* Rh3Ni3Ti2 (space group #166): DFT-r2SCAN ΔHf -0.5 eV atom⁻¹
* stannite SnFeCu2S4: DFT (LDA) (remark: not the ground state) net magnetization 0.5 μB per atom
* pseudowollastonite-type SrSiO3: DFT-r2SCAN volume 15 Å³/atom [experimental value: volume = 14.92 Å³/atom (293 K, diffraction)]
* Zr3B2 (space group #127): DFT-r2SCAN K0 149 GPa
* HfTi2Si3 (space group C2): MS-PBEl density of states N(E) averaged over approximately EF ± 0.4 eV 0.399 states/eV per atom
* TiMnBr6 (space group #148): PBEsol+SOC largest atomic spin magnetic moment 4.312 Bohr magnetons, magnitude of the largest atomic orbital magnetic moment 0.013 Bohr magnetons
* Ga3Sc5 (space group #123): DFT-r2SCAN (remark: doubtful: it includes the strain energy of another functional's geometry) ΔHf -0.5 eV atom⁻¹ [experimental value: Ga3Sc5 (P63/mcm): formation enthalpy = -475.2 kJ/mol (powder, 298 K, direct synthesis calorimetry)]
* Sn2Cu3Co3 (space group #47), +2% strain applied along the [010] axis: BLYP net magnetization 0.2 μB per atom
* Nb3B4 (space group #71), +1% biaxial strain parallel to (100): DFT (LDA) volume 10 Å³/atom [experimental value: unstrained Nb3B4 (Immm): volume = 10.97 Å³/atom (diffraction)]
* Ag2SrGeS3Se (space group #1): M06-SX calculated band gap 1.5 eV
* In4AgNi (space group #123): DFT-r2SCAN length of lattice vector a 4.426 Å, c lattice constant 6.638 Å, ρ 7.993 g/cc, mean NN distance 2.709 Å
* FeCs2F6 (space group #164), AFM, alternating (10-11) planes: DFT (LDA) calculated band gap 0.2 eV
* BaKAs (space group #216), using the KBaSb cell parameters: DFT (LDA) calculated band gap 0.6 eV
* Al3Au2 (space group #164): sX-LDA density of states N(E) averaged over approximately EF ± 0.2 eV 0.268 states/eV per atom
* Rb2NaP (space group P63/mmc): vdW-DF3-opt2 volume 33 Å³/atom
* cinnabar-type HgO, +0.75% biaxial strain parallel to (10-10): rev-vdW-DF2 E_strain 0.202 meV atom⁻¹, average of the two in-plane principal stresses (tension taken as positive) 0.450 GPa
* Mo2FeB2 (space group P4/mbm), +2.4% biaxial strain in the (110) plane: WC net magnetization 0.4 μB per atom
* AsTaO4 (space group #115): DFT-r2SCAN electron band mass 0.51 m_e
* Sn2CdO2Br2 (space group #12): DFT-HSE06 calculated lowest direct bandgap 2.865 eV
* Sc2Si3Ge (space group #6): DFT-PBEsol (remark: doubtful: it relaxed to a cell whose proportions differ from the given one's by over 8%) ΔHf -0.6 eV atom⁻¹
* AlGaSTeSe (space group #1), P1 ordering, 36% unlike pairs: AM05 (remark: doubtful: it includes the strain energy of another functional's geometry) configurational energy relative to the ordered P1 structure containing 71% unlike pairs 0.048 meV atom⁻¹
* Al6ScMg (space group #123), (001) in-plane biaxial strain of +1%, no out-of-plane cell relaxation: MS-B86bl density of states N(E) averaged over approximately EF ± 0.2 eV 0.421 states/eV per atom, E_strain 2.699 meV atom⁻¹, average of the two in-plane principal stresses (tension taken as positive) 1.827 GPa
* InPdPtPr (space group #186): r2SCAN+SOC density of states N(E) averaged over approximately EF ± 0.2 eV 1.415 states/eV per atom, largest atomic spin magnetic moment 1.985 Bohr magnetons, magnitude of the largest atomic orbital magnetic moment 0.482 Bohr magnetons
* Li2Ge2S3 (space group C2/m): TASK (remark: doubtful) electron band mass 0.32 m_e